DFT results

MACE-MPA-0 (machine-learned potential) run on WTaC2 (Pmm2) finished: V/N = 10.8 Å³ per atom
r²SCAN+D3(BJ)-ATM run on wurtzite BN, (10-10) plane strained biaxially by +1.6%, remaining dimensions unchanged finished: strain energy per atom = 9.834 meV atom⁻¹, average of the two in-plane principal stresses (tension taken as positive) = 16.19 GPa
DFT-HSE06 run on Cr2LiNaF8 (Immm) finished: calculated bandgap energy = 5.06 eV
DFT-PBE run on ZrO2 (Pca21), -0.8% uniaxial strain along [001] finished: static dielectric constant = 28.1 [lab value: unstrained ZrO2 (phase not stated): static permittivity 25 (approximate value)]
DFT-r2SCAN run on InAu (P-3m1) finished: V/N = 23.6 Å³ per atom
DFT (LDA) run on NbSi7C8 (P3m1) finished: D(E) averaged from about 0.4 eV below to about 0.4 eV above E_F = 0.155 states/eV per atom
DFT-PBE run on MgTiO3 (C2/c) (remark: doubtful) finished: harmonic mean of the directional hole effective masses = 3.284 m₀
DFT-PBEsol run on TaAlO4 (P-4m2) finished: V/N = 9.7 Å³ per atom [lab value: TaAlO4 (C2/m): volume 11.73 Å³/atom (diffraction)]